DFT results

At the PET-OMat-S (machine-learned potential) level, AlIn2N3 in Cmc21 shows a volume of 14 Å³/atom.
According to PET-OMat-S (machine-learned potential), FeHfSi in Pnma has a volume of 14 Å³/atom.
At the r²SCAN level, Al2SbAs in P-4m2 shows a volume of 26 Å³/atom.
According to GGA-PBE, yttrium sesquioxide in R-3c has a volume of 15 Å³/atom. As measured, Y2O3 (Ia-3) has a volume of 14.81 Å³/atom (diffraction).
According to GFN1-xTB (tight binding), Co6PdPtSi8 in R3 has a volume of 12 Å³/atom.
According to LDA, CsRbBr2 in P4/mmm has a volume of 34 Å³/atom.
At the GGA-PBE level, GeO6Ti2 in C2 shows a volume of 18 Å³/atom.
At the PET-OMat-S (machine-learned potential) level, B1 aluminum monophosphide shows a volume of 16 Å³/atom.
According to PBE+D3(BJ), Br2LuO2Sc in P4mm has a volume of 19 Å³/atom.
At the GGA-PBE level, Cr2Ge6Mo in C222 shows a volume of 15 Å³/atom.
According to PET-OMat-S (machine-learned potential), AgNiIn in I4mm has a volume of 17 Å³/atom.
According to GGA-PBE, TlInPb2I6 in Amm2 has a volume of 43 Å³/atom.
According to GGA-PBE, HfO8TiZr2 in P-42m has a volume of 11 Å³/atom.
At the GGA-PBEsol level, Al2Ni3Ti in P-3m1 shows a volume of 12 Å³/atom.
According to GGA-PBE, fcc iridium has a volume of 15 Å³/atom. Experiment gives Ir (Fm-3m) a volume of 14.15 Å³/atom (diffraction).
At the GGA-PBE level, BrCl5K2W in I4mm shows a volume of 28 Å³/atom.
According to GGA-PBE, Ni2PtSi6 in P-3m1 has a volume of 14 Å³/atom.
At the MACE-MPA-0 (machine-learned potential) level, O6PbSnSrTi in F-43m shows a volume of 13 Å³/atom.
At the r²SCAN level, Al9Ta2Ti in C2/m shows a volume of 16 Å³/atom.
According to SevenNet-0 (machine-learned potential), BaSTe2 in P-421m has a volume of 35 Å³/atom.
According to GGA-PBE, cubic barium difluoride in Fm-3m has a volume of 21 Å³/atom. Measurements on it find a volume of 19.86 Å³/atom (diffraction).
According to PBE+D3(BJ), Zn2PBr in R3m has a volume of 23 Å³/atom.
At the GGA-PBE level, ordered RuGe0.5Si0.5 in P21 shows a volume of 14 Å³/atom.
At the PET-OMAD-S (machine-learned potential) level, rocksalt magnesium telluride shows a volume of 26 Å³/atom. As measured, MgTe (P63mc) has a volume of 32.42 Å³/atom (diffraction).
At the PW91 level, CuY2Zn in Fm-3m shows a volume of 22 Å³/atom.
At the SevenNet-0 (machine-learned potential) level, potassium metaplumbate in Cmcm shows a volume of 20 Å³/atom. Experiment gives K2PbO3 (P63/mcm) a volume of 15.87 Å³/atom (diffraction).
According to PET-OMAD-S (machine-learned potential), Cd2SSe in P3m1 has a volume of 26 Å³/atom.
At the LDA level, O3PbSn2 in Pmmn shows a volume of 17 Å³/atom.
According to GGA-PBEsol, Al2InO6Sc in R3 has a volume of 10 Å³/atom.
According to rigid-ion Morse (force field), zinc metagermanate in R32 has a volume of 10 Å³/atom.
At the GGA-PBE level, aluminum orthoniobate in Cmmm shows a volume of 11 Å³/atom.
According to r²SCAN, ordered Mg0.5Cd0.5Te in P3m1 has a volume of 35 Å³/atom.